Simulation summary

r2SCANh run on InPaO3 (Pm-3m) finished: average volume per atom = 16.6 Å³/atom
DFT-r2SCAN run on Ca₄LaO₅ (#87) finished: average volume per atom = 14.5 Å³/atom
HSE06+D3 run on GeInSe (#166) finished: average volume per atom = 26.3 Å³/atom
r2SCAN+U run on CuO₇Pt₂Ti (#2) finished: average volume per atom = 10.8 Å³/atom
DFT-r2SCAN run on IrPt₂Se₅Te (#6) finished: average volume per atom = 23.2 Å³/atom
HSE06+D3 run on O₉Te₄ (#147) finished: average volume per atom = 14.7 Å³/atom [experimental value: O9Te4 (R-3): volume = 13.97 Å³/atom (diffraction)]
r2SCAN+rVV10 run on Al₆C₃N₂ (#166) finished: average volume per atom = 11.1 Å³/atom [experimental value: volume = 11.08 Å³/atom (diffraction)]
DFT-r2SCAN run on MgNa₃P (#164) finished: average volume per atom = 30.6 Å³/atom